Task: estimate the PBE+D3(BJ) result for MoSeTe (Cm).
Answer: V/N 22.0 Å3/atom

Task: estimate the vdW-DF result for LaYSe2 (P4/mmm).
Answer: V/N 27.9 Å3/atom

Q: What does DFT-PBEsol give for zinc-blende BeSe (F-43m)?
A: The V/N is 16.9 Å3/atom.

Task: estimate the DFT-PBEsol result for ordered ScAl0.5Ga0.5O3 (R3).
Answer: V/N 10.2 Å3/atom

Task: estimate the DFT-PBE result for Ta3Nb2VN6 (P3).
Answer: V/N 11.2 Å3/atom

Task: estimate the PET-OMat-S (machine-learned potential) result for GaAl3Sb4 (R3m).
Answer: V/N 30.2 Å3/atom

Q: What does BLYP give for SrLa2O4 (Cmcm)?
A: The V/N is 18.4 Å3/atom.

Task: estimate the PET-OMat-S (machine-learned potential) result for R8 Ge.
Answer: V/N 21.7 Å3/atom
Experiment gives Ge (Fd-3m) a volume of 22.63 Å³/atom (298 K, diffraction).

Q: What does PET-OMat-S (machine-learned potential) give for PdSn4 (Ccce)?
A: The V/N is 24.9 Å3/atom.
Measurements on it find a volume of 23.55 Å³/atom (diffraction).

Task: estimate the SevenNet-0 (machine-learned potential) result for Mn3NiTi2O8 (R-3m) (remark: not the ground state).
Answer: V/N 11.6 Å3/atom

Task: estimate the MACE-MPA-0 (machine-learned potential) result for Ti3VCo8Sn4 (Pm-3m).
Answer: V/N 13.8 Å3/atom

Task: estimate the PET-OMat-S (machine-learned potential) result for Mg3Cd4 (C2/m).
Answer: V/N 22.1 Å3/atom

Task: estimate the r2SCAN+D3(BJ) result for ordered BiSI0.5Cl0.5 (Pmn21).
Answer: V/N 28.4 Å3/atom

Task: estimate the DFT-PBEsol result for Li2AgCu2Cl5 (C2/m).
Answer: V/N 20.6 Å3/atom

Q: What does rev-vdW-DF2 give for ZrSeS2 (Pm)?
A: The V/N is 22.2 Å3/atom.

Task: estimate the DFT-PBE result for AlBAsSb (R3m).
Answer: V/N 21.6 Å3/atom

Q: What does DFT-PBE give for ordered Al2As0.75P0.25Bi (R3m)?
A: The V/N is 27.7 Å3/atom.

Task: estimate the SevenNet-l3i5+D3(BJ) (machine-learned potential) result for B3 AlSb.
Answer: V/N 29.2 Å3/atom
Experimentally, it has a volume of 28.86 Å³/atom (diffraction).

Task: estimate the DFT-PBE result for ordered Sn0.5Si0.25Ge0.25O2 (Immm).
Answer: V/N 10.7 Å3/atom

Q: What does DFT-PBE give for HfScZr2Cu4Si8 (I4mm)?
A: The V/N is 15.5 Å3/atom.

Task: estimate the PET-OMAD-S (machine-learned potential) result for Au3AgIn (P3m1).
Answer: V/N 19.8 Å3/atom

Task: estimate the DFT-PBEsol result for Co3RhAg2Cu2 (P1).
Answer: V/N 12.7 Å3/atom

Task: estimate the DFT-PBE result for ordered Na0.5Li0.5Ti2O4 (F-43m).
Answer: V/N 11.3 Å3/atom

Task: estimate the DFT-PBE result for SiTeS (I212121).
Answer: V/N 29.4 Å3/atom